{"formula": "HP1-silicon disulfide", "case": "+2.4% strain applied along the [010] axis", "xc": "rVV10", "volume per atom [Å³ per atom]": 23.3, "measured": "unstrained SiS2 (I-42d): volume 21.34 Å³/atom (diffraction)"}
{"formula": "B₂CuPt", "sg": "#119", "case": "at 4.5 GPa", "xc": "HISS+SOC", "electronic DOS in a window of about ±0.2 eV centered on the Fermi energy [states/eV per atom]": 0.195, "mean Fermi speed [10⁵ m/s]": 9.648}
{"formula": "BaLaNi2As2", "sg": "P-3m1", "xc": "PBEsol", "lowest Γ-point phonon frequency excluding acoustic modes (imaginary reported as negative) [cm-1]": 72.81, "ρ_ph(300 K) in the ab plane [μΩ-cm]": 16.37, "ρ_c (phonon-limited, 300 K) [μΩ-cm]": 347.7, "total EPC strength λ": 0.224, "300 K electron mean free path [nm]": 10.67}
{"formula": "LuGeS", "sg": "P4/nmm", "xc": "MACE-MPA-0 (machine-learned potential)", "K_0 [GPa]": 91}
{"formula": "Ge₄Mn₃Ti₅", "sg": "#12", "xc": "PET-OMat-S (machine-learned potential)", "remark": "doubtful: the cell and its end members may not have kept one structure", "excess enthalpy over a mechanical mixture of I4/mmm Mn₂Ge and I4/mmm Ti₂Ge [meV per atom]": -124.8}
{"formula": "CuMoRu₅W", "sg": "#38", "xc": "PBEsol", "volume per atom [Å³ per atom]": 13.6}
{"formula": "CsLuO₂", "sg": "#166", "xc": "PET-MAD-S 1.6 (machine-learned potential)", "remark": "without LO-TO splitting", "top zone-centre optical mode [cm-1]": 462}
{"formula": "KSTeY", "sg": "#160", "xc": "HSE06", "calculated band gap [eV]": 2.19}
{"formula": "rutile tin dioxide", "case": "(100) in-plane biaxial strain of -3.6%", "xc": "PBEsol", "elastic strain energy [meV per atom]": 25.93, "average of the two in-plane principal stresses (tension taken as positive) [GPa]": -9.260}
{"formula": "ordered HgS₀.₈Se₀.₂", "sg": "#160", "xc": "MACE-MPA-0 (machine-learned potential)", "elastic tensor component C44 [GPa]": 12.05, "polycrystalline Poisson's ratio ν (Hill average)": 0.360, "polycrystalline longitudinal elastic wave velocity v_l [km s⁻¹]": 3.007, "aggregate shear-wave velocity V_S [km s⁻¹]": 1.408, "Debye temperature (elastic) [K]": 155.6}
{"formula": "Mg₂STe₄Zn₃", "sg": "#160", "xc": "HSE06", "ΔH_f [eV per atom]": -0.79}
{"formula": "half-Heusler GePtTi", "case": "+1% strain applied along the [001] axis", "xc": "HSE06", "volume per atom [Å³ per atom]": 17.4}
{"formula": "CuGe₂MnY", "sg": "#119", "case": "+1.5% strain applied along the [110] axis", "xc": "HISS", "volume per atom [Å³ per atom]": 18.1}
{"formula": "Ag2MnPbTe4", "sg": "I-42m", "case": "on the lattice of Ag2HgPbTe4", "xc": "r2SCAN", "electronic DOS in a window of about ±0.2 eV centered on the Fermi energy [states/eV per atom]": 0.446, "spin polarisation in the vicinity of the Fermi level [%]": 18.60, "largest atomic spin magnetic moment [Bohr magnetons]": 4.371}
{"formula": "Ag₈ScTa", "sg": "#83", "xc": "PBEsol", "electronic DOS in a window of about ±0.2 eV centered on the Fermi energy [states/eV per atom]": 0.337, "G_Hill [GPa]": 48.28, "isotropic Young's modulus in the Voigt–Reuss–Hill (VRH) scheme [GPa]": 128.9, "elastic tensor component C11 [GPa]": 174.4, "elastic tensor component C12 [GPa]": 94.23, "elastic tensor component C13 [GPa]": 117.5}
{"formula": "InSi₂Zr", "sg": "#123", "xc": "PBEsol", "c-axis resistivity–mean free path product [10⁻¹⁶ Ω m²]": 8.024}
{"formula": "AlC₂Zr", "sg": "#123", "xc": "r2SCAN", "ΔH_f [eV per atom]": -0.11}
{"formula": "CsInO₄RbY", "sg": "#10", "xc": "r2SCAN+D3(BJ)", "remark": "without LO-TO splitting", "top zone-centre optical mode [cm-1]": 492}
{"formula": "F₄LuS₄Sc₃", "sg": "#107", "case": "biaxially strained by +2.25% in the (110) plane, cell otherwise fixed", "xc": "r2SCAN", "lowest Γ-point phonon frequency excluding acoustic modes (imaginary reported as negative) [cm-1]": 55.49}
{"formula": "MnPd₅", "sg": "#123", "xc": "PBEsol", "remark": "not the ground state", "K_0 [GPa]": 185}
{"formula": "Pb₂SSe₂Sn", "sg": "#44", "xc": "PBEsol", "lowest Γ-point phonon frequency excluding acoustic modes (imaginary reported as negative) [cm-1]": 26.30}
{"formula": "AuCa₂Ga", "sg": "#225", "xc": "PBEsol", "volume per atom [Å³ per atom]": 23.1}
{"formula": "ordered NiGa₀.₅Al₀.₅", "sg": "#225", "xc": "TPSS", "electronic DOS in a window of about ±0.2 eV centered on the Fermi energy [states/eV per atom]": 0.420, "mean Fermi speed [10⁵ m/s]": 7.241}
{"formula": "NiTa", "sg": "#123", "xc": "r2SCAN", "resistivity ρ at 300 K [μΩ-cm]": 16.2}
{"formula": "AgAuMg₂", "sg": "#225", "case": "initial space group: Fm-3m", "xc": "OFR2", "calculated band gap [eV]": 0.00}
{"formula": "AlC₃Ga₂W₆", "sg": "#8", "xc": "HSE06", "calculated band gap [eV]": 0.00}
{"formula": "ordered CdSe₀.₁₂₅Te₀.₈₇₅", "sg": "#115", "xc": "PBEsol", "volume per atom [Å³ per atom]": 33.4}
{"formula": "BrCs₂IO₈", "sg": "#119", "xc": "r2SCAN", "ΔH_f [eV per atom]": -0.62}
{"formula": "CsRbSeTe", "sg": "#156", "xc": "PBEsol", "elastic tensor component C33 [GPa]": 17.83, "elastic tensor component C44 [GPa]": 7.86, "polycrystalline Poisson's ratio ν (Hill average)": 0.280, "polycrystalline longitudinal elastic wave velocity v_l [km s⁻¹]": 2.361, "aggregate shear-wave velocity V_S [km s⁻¹]": 1.306, "Debye temperature (elastic) [K]": 122.8}
{"formula": "HfP₂ScTi₂", "sg": "#107", "xc": "PET-MAD-S 1.6 (machine-learned potential)", "K_0 [GPa]": 131}
{"formula": "gadolinium pyrosilicate", "sg": "#12", "case": "at 10 GPa", "xc": "PBEsol+SOC", "total magnetic moment per atom [Bohr magnetons per atom]": 1.26}
{"formula": "AgLi₂O₄P", "sg": "#121", "xc": "PBEsol", "G_Hill [GPa]": 32.24, "isotropic Young's modulus in the Voigt–Reuss–Hill (VRH) scheme [GPa]": 84.95, "elastic tensor component C11 [GPa]": 138.0, "elastic tensor component C12 [GPa]": 77.37, "elastic tensor component C13 [GPa]": 63.49}